Calculated properties

- Pb3HfZrTiO9 (space group P3m1), +2% biaxial strain in the (0001) plane: r2SCAN volume 14.1 Å³/atom
- Co3Cu3Cd2N2 (space group P-4m2), +2.4% biaxial strain in the (001) plane: PBEsol volume 11.6 Å³/atom
- In2Al3As5 (space group R3m), +1% biaxial strain in the (0001) plane: PET-OMAD-S+D3(BJ) (machine-learned potential) volume 24.6 Å³/atom
- cubic zinc selenide, +1.2% biaxial strain in the (001) plane: Stillinger-Weber (force field) volume 23.0 Å³/atom [observed: unstrained ZnSe (F-43m): volume = 22.55 Å³/atom (diffraction)]
- CdBeSeTe (space group P3m1): PBE volume 26.1 Å³/atom
- CoNi3Si8 (space group Pm-3m): PBE volume 13.2 Å³/atom
- BaCrSb2 (space group I4/mmm): PBEsol volume 28.8 Å³/atom
- ScCu3In2O6 (space group C2/m), -2.25% uniaxial strain along [100]: PBE volume 13.9 Å³/atom
- In2Al2N3P (space group Pmm2): LDA volume 14.5 Å³/atom
- LuLaIr6B4 (space group P6/mmm), -1.5% uniaxial strain along [0001]: PBE volume 13.7 Å³/atom
- lanthanum yttrium oxide (LaYO3) (space group P3m1): PBEsol volume 14.7 Å³/atom
- zirconium titanate (ZrTiO4) (space group P-4m2), at 4 GPa: revTPSS volume 10.4 Å³/atom